| Crystal | Space group | System | Functional | Remark | Result | measured |
|---|---|---|---|---|---|---|
| ordered In0.2Al0.8N | R-3m, no. 166 | - | PBEsol | - | compression modulus 242 GPa | - |
| thorium chloride | I41/amd, no. 141 | - | r²SCAN | - | lattice parameter along the a axis 8.541 angstrom; unit-cell edge length c 7.600 angstrom; ρ 4.479 g/cm³; ⟨dNN⟩ 2.731 angstrom; average distance d_avg from Th to the 8 nearest atoms 2.830 angstrom | a = 8.48 Å (β), density = 4.6 g/cm³ (tetragonal) |
| SnZrO4 | Cmmm, no. 65 | - | LDA | - | calculated VBM–CBM gap 1.85 eV | - |
| PtRh2Zr2Y | I4/mmm, no. 139 | - | PBEsol | doubtful: the cell and its end members may not have kept one structure | excess enthalpy over a mechanical mixture of P4/mmm YZr2Rh3 and P4/mmm YZr2Pt3 -2.267 meV per atom | - |
| SnTi3O8 | C222, no. 21 | - | PBEsol | - | compression modulus 183 GPa | - |
| CaSrCs2I6 | Fm-3m, no. 225 | - | PET-MAD-S 1.6 (machine-learned potential) | without LO-TO splitting | top zone-centre optical mode 180 cm-1 | - |
| MgBe5S2Te4 | P3m1 | - | CHGNet 0.3.0+D3(BJ) (machine-learned potential) | - | atomic volume 20.4 Å^3/atom | - |
| Sn2Pb3S4Se | R3m, no. 160 | (0001) in-plane biaxial strain of -0.8% | PET-OMAD-S (machine-learned potential) | - | atomic volume 25.2 Å^3/atom | - |
| BeMg3Se2Te2 | R3m, no. 160 | - | PET-OMat-S+D3(BJ) (machine-learned potential) | - | elastic constant C44 14.60 GPa; Poisson's ratio (Hill) 0.331; polycrystalline longitudinal sound velocity 4.276 km/s; isotropic aggregate VS 2.147 km/s; θD^el 240.5 K | - |
| K2CaSn2S4 | C2/m | +2.4% biaxial strain in the (100) plane | PBEsol | - | lattice parameter along the a axis 15.97 angstrom; lattice parameter b 4.128 angstrom; unit-cell edge length c 10.52 angstrom; ρ 2.928 g/cm³; ⟨dNN⟩ 2.699 angstrom; shortest center-to-vertex distance in the S coordination polyhedron 2.474 angstrom | - |
| SnSiC | Cm | - | HSE06 | - | atomic volume 16.6 Å^3/atom | - |
| PdSc5 | C2/m, no. 12 | - | PET-MAD-S 1.6 (machine-learned potential) | - | Voigt–Reuss–Hill shear modulus 34.64 GPa; Young's modulus E in the Hill approximation 86.85 GPa; Poisson's ratio (Hill) 0.254; polycrystalline longitudinal sound velocity 5.081 km/s; isotropic aggregate VS 2.920 km/s; θD^el 341.7 K | - |
| 4H-zinc monosulfide | P63mc, no. 186 | +1% [0001] uniaxial strain | PET-MAD-S 1.6+D3(BJ) (machine-learned potential) | - | atomic volume 19.4 Å^3/atom | unstrained ZnS (4-layer polytype, P63mc): volume = 19.81 Å³/atom (diffraction) |
| Tl5CuY | P4/mmm, no. 123 | - | PBEsol | - | formation energy -0.08 eV/atom | - |
| In5NP4 | R3m, no. 160 | +1.5% [0001] uniaxial strain | SevenNet-0 (machine-learned potential) | - | lowest zone-centre optic mode frequency (negative when imaginary) 34.25 cm-1 | - |
| scandium orthoniobate | F-43m, no. 216 | - | AM05 | - | relative permittivity εr (electronic contribution, averaged over directions) 2.570; directionally averaged long-wavelength refractive index 1.603; birefringence (ne − no) 0.000 | - |
| In4Pt | Pm-3m, no. 221 | - | PET-OMat-S (machine-learned potential) | without LO-TO splitting | top zone-centre optical mode 220 cm-1 | - |
| NiAs-type chromium(II) telluride | - | - | PBEsol | - | formation energy 0.07 eV/atom | - |
| Ta2Nb | Fd-3m, no. 227 | - | r²SCAN | - | atomic volume 18.8 Å^3/atom | - |
| MgSnN2 | I41/amd | - | PBEsol | - | compression modulus 163 GPa | - |
| HgSr2O3 | R-3m, no. 166 | - | HSE06 | doubtful: two programs disagree under PBEsol | ρ 6.121 g/cm³ | - |
| Ca4Cs4SbPAs2 | I4mm, no. 107 | - | r²SCAN | - | formation energy -1.03 eV/atom | - |
| stannic fluoride | I-43m, no. 217 | - | HSE06+D3 | doubtful: two programs disagree under rVV10 | lattice parameter along the a axis 5.171 angstrom | - |
| Cu2TiPt | Cmmm, no. 65 | - | LDA+SOC | - | mean density of states in a window of roughly ±0.2 eV centred on EF 0.623 states/eV per atom | - |
| Ni3IrCo5 | P31m, no. 157 | - | LDA | - | mean density of states in a window of roughly ±0.2 eV centred on EF 1.384 states/eV per atom; spin polarization P close to the Fermi level -30.76 %; maximum site-projected spin moment 1.638 μB | - |
| Cd2Si2P3Bi | C2, no. 5 | - | TASK | - | hole eff. mass (directional harmonic avg.) 0.210 m_e | - |
| Rh5Mg | P-62m, no. 189 | (0001) in-plane biaxial strain of -1% | HSE06 | - | atomic volume 13.7 Å^3/atom | - |
| SnAg5 | C2, no. 5 | (100) in-plane biaxial strain of -3% | LDA | - | calculated VBM–CBM gap 0.00 eV | - |
| zinc-blende beryllium monosulfide | - | (110) in-plane biaxial strain of +2% | QSGW | - | calculated smallest direct gap 7.375 eV | - |
| ordered Ni2Si0.5Ge0.5 | Imma, no. 74 | - | HSE06 | - | formation energy -0.41 eV/atom | - |
| ordered Hf2.5Zr0.5As4 | I-4, no. 82 | - | HSE06 | - | formation energy -0.96 eV/atom | - |
| Bi2Sn3Cd3AsSb3 | Cm, no. 8 | - | HSE06 | - | mean density of states in a window of roughly ±0.4 eV centred on EF 0.144 states/eV per atom; excess enthalpy over a mechanical mixture of R3m CdSnAsSb and R3m CdSnBiSb -2.357 meV per atom | - |